When Bi4 S4 Sn1 (space group C2/m, No. 12) is calculated with PET-OMat-S (machine-learned potential), the atomic volume is 31.1 Å³ per atom.
When YAu3O6 (space group C2/m) is calculated with DFT (PBEsol), the conduction-band effective mass is 2.82 m_0.
When Ca1 Mg1 O10 Ti4 (space group Amm2, No. 38) (under uniaxial strain of +1% in the [001] direction) is calculated with HSE06 hybrid DFT, the calculated smallest valence-to-conduction band gap at the same k-point is 4.693 eV and the harmonic average of the effective mass of holes over crystal directions is 2.066 m_0.
We ran DFT-LDA on C2 Sc3 (space group R3̄m, No. 166) and found that its DOS within ~0.2 eV of EF is 0.378 states/eV per atom.
When Hf1 Lu2 O6 Sr1 (space group R3̄, No. 148) (-2% biaxial strain parallel to (0001)) is calculated with PET-OMat-S (machine-learned potential), the atomic volume is 14.7 Å³ per atom.
Experimentally, Ir1 Mn3 (L12 (AuCu3 type), Pm-3m) has a band gap of 0 eV (metallic, no gap). We ran DFT (PBEsol) on Ir1 Mn3 (space group Pm3̄n, No. 223) (remark: not the ground state) and found that its calculated Eg is 0.00 eV.
Measurements on LiBC (P63/mmc) find a static permittivity of 15 (Lorentz-oscillator fit of infrared reflectivity). We ran DFT (PBEsol) on lithium borocarbide (space group P6₃/mmc, No. 194) and found that its static k value is 17.2.
We ran r2SCAN meta-GGA on Al4 Co1 Nb2 (space group Cm, No. 8) (ferromagnetically ordered) and found that its formation energy is -0.26 eV/atom.
When Sn3ZnN2 (space group P63/mmc) is calculated with PET-MAD-S 1.6 (machine-learned potential), the lowest optical phonon frequency at Γ (imaginary shown as negative) is -167.1 cm⁻¹.
We ran PET-OMAD-S (machine-learned potential) on Ge3 Si5 Sn6 (space group R3m, No. 160) and found that its bulk modulus K is 56 GPa.
We ran PET-OMat-S (machine-learned potential) on Co3Ni4Pt (space group P2/m) (remark: without LO-TO splitting) and found that its highest phonon wavenumber at q = 0 (without LO–TO splitting) is 261 cm⁻¹.
When Al4 As2 Cd1 P2 S1 (space group Pm, No. 6) ((001) biaxial strain, ε∥ = +1.5%, ε⊥ = 0) is calculated with HSEsol, the calculated Eg is 2.11 eV.
We ran AM05 on Al1 Ru3 Sb1 Y1 (space group P6̄m2, No. 187) (remark: doubtful: it includes the strain energy of another functional's geometry) and found that its formation energy is -0.26 eV/atom.
We ran r2SCAN meta-GGA on Mo3 Ta5 (space group P4/mmm, No. 123) and found that its formation energy is -0.16 eV/atom.
When Ga2 In2 P1 Sb3 (space group P3m1, No. 156) ((0001) biaxial strain, ε∥ = -2.4%, ε⊥ = 0) is calculated with r2SCAN meta-GGA, the calculated Eg is 0.00 eV.
We ran r2SCAN meta-GGA on gallium orthoarsenate (space group C222₁, No. 20) and found that its Debye temperature (elastic) is 310.5 K.
When Cu1 Ir1 Nb2 Ti2 (space group P4/mmm, No. 123) is calculated with DFT (PBEsol), the formation energy is -0.24 eV/atom.
When MgHgSeTe (space group Pmm2) (on the lattice of CdHgSeTe) is calculated with r2SCAN meta-GGA (remark: without LO-TO splitting), the highest phonon wavenumber at q = 0 (without LO–TO splitting) is 251 cm⁻¹.
When Ag2 Al1 In1 S2 Te2 (space group C2, No. 5) is calculated with PET-MAD-S 1.6 (machine-learned potential), the atomic volume is 27.2 Å³ per atom.
When Hf1 Mn1 Pt1 (space group I4mm, No. 107) is calculated with r2SCAN meta-GGA, the atomic volume is 17.0 Å³ per atom.
We ran r2SCAN meta-GGA on In4 N3 P1 (space group Cm, No. 8) (+2.4% biaxial strain parallel to (001)) and found that its E_strained − E_unstrained is 10.84 meV per atom and its half-trace of the in-plane stress tensor (compression negative) is 4.177 GPa.
We ran DFT (PBEsol) on C5 Si3 Ta1 Ti1 (space group Cm, No. 8) (under uniaxial strain of -2% in the [001] direction) and found that its DOS within ~0.2 eV of EF is 0.201 states/eV per atom, its E_strained − E_unstrained is 4.995 meV per atom and its uniaxial normal stress (compression negative) is -6.607 GPa.
We ran r2SCAN meta-GGA on CrMoFe2As4 (space group Pm) and found that its unit-cell parameter a is 5.805 Å, its lattice parameter b is 3.425 Å, its c-axis lattice parameter is 6.227 Å, its ρ_calc is 7.501 g/cm3, its mean distance to the closest neighbouring atom is 2.438 Å and its β (conventional cell) is 90.42 degrees.
We ran DFT (PBEsol) on RuAl2 (space group I4/mmm) (-0.75% biaxial strain in the (100) plane) and found that its atomic volume is 13.5 Å³ per atom.